Simulation summary

Calculations on Ti2VMn5Co4Ge4 [#111] with r2SCAN yield a volume per atom of 12.0 A^3/atom.
Calculations on In3Al2BiSb4 [#160] with r2SCAN+rVV10 yield a formation energy with respect to competing phases of 26 meV/atom.
Calculations on chalcopyrite ZnSiSb2 (carriers: holes) with a model fitted to full electron-phonon transport (PBEsol, on bands fitted to HSE06's, with spin-orbit coupling) yield a maximum p-type power factor (direction-averaged, from a model fitted to full matrix elements) of 37 μW/(cm K²).
With r2SCAN, we obtain for beta-FeB [Pnma] a bulk modulus B of 237 GPa. Experimentally, it has a bulk modulus of 248 GPa (powder, X-ray diffraction in a diamond anvil cell to 24 GPa).
With r2SCAN, we obtain for Sc2MgIr2Sb2(110) surface [#122] an electron work function of 3.90 eV.
With r2SCAN, we obtain for Co10Al3B8 [Immm] a crystal density of 6.88 g/cm3, a formation energy with respect to competing phases of 33 meV/atom, a cohesive energy E_c of 5.43 eV atom⁻¹ and a N(E_F) of 0.32 per eV per atom.
Calculations on BeB2O4 [Pna21] with r2SCAN yield a magnetic moment of 0.00 μ_B/atom.
With Meep, on r2SCAN with the gap of HSE06, we obtain for monoclinic CoAs2 a wire-grid polarizer extinction ratio at 365 nm of 46.6 dB and a transmission of the wire grid at 365 nm of 60 %.
With r2SCAN, we obtain for BaNb7O9 [#123] an E_f of -2.52 eV atom⁻¹.
Calculations on ScIrS3 [R-3] with MPB, on r2SCAN with the gap of HSE06 yield a minimum waveguide pitch (two guides, λ = 1310 nm) of 856 nm.
With r2SCAN0, we obtain for Cd2SiO4 [#148] a calculated minimum direct band gap of 4.57 eV, a crystal density of 5.01 g/cm3 and a formation energy with respect to competing phases of 55 meV/atom.
With r2SCAN+U, we obtain for TlCu3O2 [#216] a bulk modulus B of 13 GPa.